Task: estimate the DFT-PBEsol result for B2 Co1 Ni1 (space group No. 11).
Answer: volume per atom 7.7 Å3/atom

Q: What does GFN1-xTB (tight binding) give for Al2PAs (space group Cm)?
A: The volume per atom is 21.4 Å3/atom.

Task: estimate the DFT (LDA) result for Nb1 P1 (space group No. 109).
Answer: volume per atom 15.3 Å3/atom

Q: What does DFT (LDA) give for zinc-blende GaP (space group No. 216)?
A: The volume per atom is 19.9 Å3/atom.
In experiments on it, the volume is 20.24 Å³/atom (diffraction).

Q: What does MACE-MPA-0 (machine-learned potential) give for C1 N2 Ti3 (space group No. 15)?
A: The volume per atom is 9.7 Å3/atom.

Q: What does DFT-PBEsol give for Co1 Cu1 (space group No. 164)?
A: The volume per atom is 10.9 Å3/atom.

Q: What does MEAM (force field) give for Co1 Pd1 (space group No. 187)?
A: The volume per atom is 13.2 Å3/atom.

Task: estimate the CHGNet 0.3.0+D3(BJ) (machine-learned potential) result for Cs2 I6 Pd1 (space group No. 139).
Answer: volume per atom 38.8 Å3/atom